DFT results

Ga2AlPAs2 (Cm) ((001) in-plane biaxial strain of +2%) was studied in DFT (PBEsol), where its lattice parameter a equals 13.38 Å, its b equals 4.035 Å, its length of lattice vector c equals 5.517 Å, its density equals 4.288 g/cm³, its mean nearest-neighbour (NN) spacing equals 2.409 Å and its smallest first-neighbour distance of gallium equals 2.367 Å.
A sheet of SnGeBi4Te8 was studied in r2SCAN meta-GGA, where its conduction band minimum below the vacuum level equals 4.3 eV.
ZrGe2SiO8 (C2) (C2 atomic arrangement with 100% mixed pairs) was studied in HSE06 hybrid DFT, where its calculated energy band gap equals 6.3 eV.
half-Heusler TiCoSb was studied in DFT-LDA, where its calculated direct gap E_g,dir equals 1.703 eV.
SnHgSeTe (Pmm2) was studied in rSCAN, where its density of states N(E) averaged over approximately E_F ± 0.2 eV equals 0.184 states/eV per atom and its average electron speed at the Fermi level equals 7.147 10⁵ m/s.
CaPbO3 (I4/mcm) was studied in r2SCAN meta-GGA, where its density equals 6.949 g/cm³, its mean nearest-neighbour (NN) spacing equals 2.212 Å, its lattice parameter a equals 5.771 Å, its length of lattice vector c equals 8.476 Å and its mean Ca-site bond distance (CN = 8) equals 2.696 Å.
ZnFeO2 (P4/mmm) was studied in HSEsol, where its largest single-site spin moment (m_max) equals 3.583 μ_B.
WMo3S3Te5 (Pm) (P = 3 GPa) was studied in DFT-LDA, where its CBM effective mass equals 0.53 m_0.
As measured, TiO2 (C2/m) has a band gap of 3.0 eV (TiO2 (B), n-type). TiO2(B) was studied in HSE03, where its calculated energy band gap equals 4.0 eV.
As measured, KYS2 (R-3m) has a band gap of 4.01 eV (doped, band edge in photoluminescence excitation). Within GW (G0W0 from PBEsol), KYS2 (R-3m) is found to have a calculated energy band gap of 3.8 eV.
LaTiRu2O6 (R3) was studied in DFT (PBE), where its ΔH_f equals -2.0 eV atom⁻¹.
Within DFT (PBEsol), Ga2InN3 (R3) (-0.8% uniaxial strain along [0001]) is found to have a m_h* (harmonic average over directions) of 0.291 m_0, a strain energy of 0.723 meV atom⁻¹ and a uniaxial tensile stress (negative in compression) of -2.167 GPa.